First-principles data

According to HSE06+D3, a freestanding sheet of triclinic InClBr$_2$ (P1) (2 layers) has a calculated bandgap of 4.31 eV.
At the mTASK level, the (001) facet of B1 PuSb (12.3 Å film) shows an electronic density of states near the Fermi level (within about 0.2 eV) of 1.600 states/eV per atom, a spin polarization ratio near the Fermi energy of 91.87 % and a maximum atom-resolved spin moment of 5.200 Bohr magnetons.
According to optB88-vdW, trigonal SnNbS$_3$Se (P3m1) has an electronic density of states near the Fermi level (within about 0.4 eV) of 0.356 states/eV per atom.
At the r²SCAN level, monoclinic Cr$_3$NaO$_8$ (C2/m) shows an a-axis lattice constant of 8.450 Å, a unit cell dimension b of 5.461 Å and a cell parameter along the c axis of 6.792 Å. In the lab, it shows a = 8.496, b = 5.476, c = 6.799 Å (X-ray powder diffraction, on the paper's own axes).
At the r2SCAN+D3(BJ) level, a neutral Ta vacancy (site 4 of 4) in Ta15Ru (Pm-3m) (32-atom cell, Ru-rich) shows a formation energy E$_f$ of 3.38 eV.
According to r2SCAN+rVV10, the (110) facet of tetragonal NiSc$_5$Mg$_4$ (P4/mmm) (9.0 Å film) has a workfunction of 3.50 eV.
At the MACE-MPA-0 (machine-learned potential) level, tetragonal Ni$_5$Pd$_2$Fe (I4/mmm) shows an elastic modulus C$_{44}$ of 121.0 GPa, a Poisson's ratio (Voigt–Reuss–Hill average) of 0.309, a v$_L$ (polycrystal) of 5.712 km/s, a v$_t$ (polycrystal) of 3.004 km/s and a θ$_D$^el of 433.4 K.
At the PET-OMat-S (machine-learned potential) level, hexagonal Ga$_3$PtFe$_2$U$_3$ (P$\bar{6}$) shows a cell volume per atom of 17.4 Å^3/atom.